DFT results

According to rev-vdW-DF2, PtS2 (P63mc, no. 186) has a mean κ_lat (T = 300 K) of 84.20 W m⁻¹ K⁻¹, a lattice contribution to the thermal conductivity normal to the c axis at 300 K of 124.7 W m⁻¹ K⁻¹, a lattice thermal conductivity in the c direction at 300 K of 3.174 W m⁻¹ K⁻¹ and an isotopically pure lattice thermal conductivity κ_pure at 300 K, averaged over x, y and z of 88.08 W m⁻¹ K⁻¹. When PtS2 (P-3m1) is measured, the thermal conductivity is 85.6 W/(m K) (film, 4 nm, in the basal plane, 295 K, optothermal Raman).
At the PET-OMat-S (machine-learned potential) level, Mg2OS (Pmmn, no. 59) (at 4 GPa) shows a mean κ_lat (T = 300 K) of 10.37 W m⁻¹ K⁻¹ and an isotopically pure lattice thermal conductivity κ_pure at 300 K, averaged over x, y and z of 10.73 W m⁻¹ K⁻¹.
According to DFT (PBEsol), zinc blende InN has a mean κ_lat (T = 300 K) of 113.9 W m⁻¹ K⁻¹ and an isotopically pure lattice thermal conductivity κ_pure at 300 K, averaged over x, y and z of 115.3 W m⁻¹ K⁻¹. Experimentally, InN (P63mc) has a thermal conductivity of 1.2 W/(cm K), or 120 W/(m K).
At the r2SCAN meta-GGA level, hexagonal LiO (P63/mmc, no. 194) (-0.5% uniaxial strain along [11-20]) shows a mean κ_lat (T = 300 K) of 7.486 W m⁻¹ K⁻¹, a lattice contribution to the thermal conductivity normal to the c axis at 300 K of 8.227 W m⁻¹ K⁻¹ and an isotopically pure lattice thermal conductivity κ_pure at 300 K, averaged over x, y and z of 7.569 W m⁻¹ K⁻¹.